[DFT-PBEsol] MgZn5O6 [R3]: calculated minimum direct band gap = 1.089 eV
[DFT-PBE] CdHgZnS3 [P3m1], -1% (0001) biaxial strain: volume per atom = 24.0 Å³/atom
[rev-vdW-DF2] ordered GeSe0.5S0.5 [Pmc21], +1.2% (001) biaxial strain: calculated minimum direct band gap = 1.243 eV [experiment: unstrained GeSe0.5S0.5 (alloy, Pnma): smallest direct gap 1.38 eV (polarised absorption and photoreflectance)]
[DFT-PBEsol] L11 PtCu [R-3m], +0.5% (0001) biaxial strain: volume per atom = 13.5 Å³/atom